crystal; space group; system; functional; remark; result; measured
hexagonal perovskite Ba5Nb4O15; -; point defect Ru_Nb (6-fold site), 1 in every 4 substituted; PBEsol0; -; "computed gap between filled and empty levels 3.055 eV; net spin moment of the cell 3 μB; largest spin moment on one atom 1.760 μB"; -
Sr3Ag8In3; C2/m; neutral Sr vacancy (17-fold site), 28-atom cell; HSE03; -; density of states within about 0.4 eV of the Fermi level 0.390 states/eV per atom; -
cubic Mg2Si; -; -; r2SCAN meta-GGA; -; volume 21 Å³/atom; volume 21.22 Å³/atom (diffraction)
RuCo4Ni2; I4mm; (100) surface, 5.0 Å film; r2SCAN meta-GGA; doubtful: the cells may differ in a second way, such as a distortion that only some of them made, so their differences needn't come from the stated change; net moment 1.4 μB/atom; -
(11-20)-oriented CuSnSb surface; P3m1; slab thickness = 6.1 Å; HSE06 hybrid DFT; doubtful; density of states within about 0.2 eV of the Fermi level 0.270 states/eV per atom; -
Sr2Cu4GaSn3; P-4m2; point defect V_Cu⁰ (site 1 of 3), relative to the pure elements, supercell of 30 atoms; r²SCAN+SOC; -; defect formation energy 0.5 eV; -
InGa2AlSe6; C2/c; (001) surface, 13.0 Å film; HSE06 hybrid DFT; -; computed band gap 1.8 eV; -
SnTiNb2S8; Cm; nanosheet, 1-layer slab; r²SCAN+D3(BJ); -; energy of formation -1.1 eV/atom; -
Co2MgSi; Immm; -; r2SCAN meta-GGA; -; "density of states within about 0.4 eV of the Fermi level 0.487 states/eV per atom; shear modulus (Hill average) 116.9 GPa; Young's modulus (Hill average) 290.4 GPa; Poisson's ratio (Hill average) 0.242; longitudinal speed of sound in a polycrystal 7.375 km/s; transverse speed of sound in a polycrystal 4.303 km/s"; -
BaSrCdPBi; Cmc21; (110) surface, 13.3 Å film; PET-OMat-S (machine-learned potential); -; surface energy 0.6 J/m2; -
(10-10)-oriented IrNi surface; R-3m; slab thickness = 6.1 Å; SCAN+rVV10; -; density of states within about 0.2 eV of the Fermi level 1.440 states/eV per atom; -
Hf2ZrMo3N6; P-62m; (10-10) surface, 8.8 Å film; vdW-DF-C09; -; density of states within about 0.2 eV of the Fermi level 0.459 states/eV per atom; -